Compound	Space group	Case	measured	Functional	Result
gamma-GaSe	R3m	-	band gap 2.0 eV	HSE	calculated largest eigenvalue gap in the neighborhood of the Fermi level 1.849 eV; calculated E_gap (HOMO-LUMO) 1.849 eV
NbNaK2Se4(1 0 0) surface	I-42m, tetragonal	12.0 Å film	-	HISS	electron affinity χ 3.66 eV
Al5Se8	F-43m	(001) surface, 15.6 Å film	-	HISS	calculated band gap 0.00 eV
Sc2NO	R-3m, rhombohedral	neutral Va_{O}, 28-atom cell	-	AM05	density of states within about 0.4 eV of the Fermi energy 0.276 states/eV per atom